First-principles data

Q: What does r2SCAN+SOC give for Sc2YN3 (space group P2_1/m)?
A: The average volume per atom is 12.5 A^3/atom.

Q: What does PBEsol give for GeSi3 (space group R3m) (-1.5% biaxial strain in the (0001) plane)?
A: The average volume per atom is 20.6 A^3/atom.

Task: estimate the PBE+D3(BJ) result for VTeSe (space group P3m1).
Answer: average volume per atom 21.2 A^3/atom

Q: What does SevenNet-0 (machine-learned potential) give for ordered CuAl0.5Ga0.5O2 (space group P-3m1)?
A: The average volume per atom is 10.8 A^3/atom.

Q: What does PET-OMAD-S (machine-learned potential) give for Li3SbO4 (space group I4/mmm) ((001) biaxial strain, ε = +2.4%)?
A: The average volume per atom is 9.5 A^3/atom.
As measured, unstrained Li3SbO4 (P2/c) has a volume of 9.49 Å³/atom (293 K, diffraction).

Q: What does PBE give for Sr2HfSnO6 (space group P4/mmm) (at 6 GPa)?
A: The average volume per atom is 13.7 A^3/atom.

Task: estimate the PBE+D3(BJ) result for Mo2Se3Te (space group Imm2) (+1.5% biaxial strain in the (010) plane).
Answer: average volume per atom 21.4 A^3/atom

Q: What does PW91 give for CuPt-ordered InP0.5As0.5?
A: The average volume per atom is 27.8 A^3/atom.

Task: estimate the PBEsol result for Hf8C5 (space group R-3m) ((0001) biaxial strain, ε = +2%).
Answer: average volume per atom 15.4 A^3/atom

Task: estimate the r²SCAN result for PbSn4Ge5 (space group R3m).
Answer: average volume per atom 29.5 A^3/atom

Q: What does vdW-DF-cx give for γ-AlTi (at p = 6 GPa)?
A: The average volume per atom is 15.3 A^3/atom.

Q: What does MEAM (force field) give for L10 PdFe?
A: The average volume per atom is 13.7 A^3/atom.

Q: What does r²SCAN give for ordered Mg0.5Zn0.5S0.5Se0.5 (space group P3m1)?
A: The average volume per atom is 22.7 A^3/atom.

Q: What does MACE-MPA-0 (machine-learned potential) give for Bi (space group P6_3/mmc)?
A: The average volume per atom is 31.7 A^3/atom.
When Bi (R-3m) is measured, the volume is 35.38 Å³/atom (diffraction).

Q: What does PBE give for Al2NiTa (space group I4/mmm)?
A: The average volume per atom is 14.8 A^3/atom.

Q: What does PBEsol give for GdSb (space group I4/mmm)?
A: The average volume per atom is 29.4 A^3/atom.
In the lab, GdSb (Fm-3m) shows a volume of 30.04 Å³/atom (diffraction).

Q: What does rev-vdW-DF2 give for PbSiBi2 (space group R3m)?
A: The average volume per atom is 33.7 A^3/atom.

Task: estimate the PBE+U result for NaLiFeF5 (space group P-1).
Answer: average volume per atom 12.9 A^3/atom

Q: What does PET-OMAD-S (machine-learned potential) give for SnAuZnLi (space group F-43m)?
A: The average volume per atom is 17.1 A^3/atom.

Task: estimate the LDA result for SnSSe (space group P-3m1).
Answer: average volume per atom 23.0 A^3/atom

Task: estimate the PET-OMat-S (machine-learned potential) result for NbW2MoC4 (space group Pmm2) (at p = 5 GPa).
Answer: average volume per atom 10.6 A^3/atom

Task: estimate the PET-OMAD-S (machine-learned potential) result for ordered Zr0.5Ti0.5Si2 (space group F222).
Answer: average volume per atom 15.1 A^3/atom

Task: estimate the PET-OMat-S (machine-learned potential) result for CuCoNb (space group Imma) ((001) biaxial strain, ε = +1.6%).
Answer: average volume per atom 13.5 A^3/atom

Task: estimate the PBEsol result for HfSiO4 (space group F-43m).
Answer: average volume per atom 23.1 A^3/atom
Measurements on HfSiO4 (I41/amd) find a volume of 10.73 Å³/atom (diffraction).

Task: estimate the WC result for PdMoGe (space group P4/nmm).
Answer: average volume per atom 15.6 A^3/atom

Q: What does PBE+U give for MnMgNaF6 (space group C2/c)?
A: The average volume per atom is 12.2 A^3/atom.

Task: estimate the MACE-MPA-0 (machine-learned potential) result for Sc2O3 (space group R-3).
Answer: average volume per atom 12.6 A^3/atom
Experiment gives Sc2O3 (Ia-3) a volume of 11.80 Å³/atom (diffraction).

Q: What does PBEsol give for Ta (space group Im-3m) (-2% biaxial strain in the (001) plane)?
A: The average volume per atom is 17.3 A^3/atom.
Measurements on unstrained Ta (Im-3m) find a volume of 18.06 Å³/atom (diffraction).

Q: What does PBE give for elpasolite InNaCs2F6?
A: The average volume per atom is 18.6 A^3/atom.
Measurements on it find a volume of 17.65 Å³/atom (diffraction).

Task: estimate the PBEsol result for CdIn2GeO6 (space group P-6m2).
Answer: average volume per atom 13.1 A^3/atom

Task: estimate the PET-MAD-S 1.6 (machine-learned potential) result for WHfSbP (space group Imm2) ((001) biaxial strain, ε = -1.2%).
Answer: average volume per atom 18.6 A^3/atom

Task: estimate the PET-MAD-S 1.6 (machine-learned potential) result for ordered Hf0.5Ti0.5NbN2 (space group P2/m).
Answer: average volume per atom 10.7 A^3/atom